DFT results

| formula | space group | system | functional | result | lab value |
|---|---|---|---|---|---|
| TiCd | P4/nmm | lead substituting for cadmium (PbCd), doped with 25% lead | r²SCAN+rVV10 | DOS near E_F (about ±0.4 eV) 0.673 states/eV per atom | - |
| NbSe2 | P63/mmc | sheet, 3 layers | DFT (r2SCAN) | workfunction 5.73 eV | NbSe2 (P63/mmc): work function = 5.9 eV |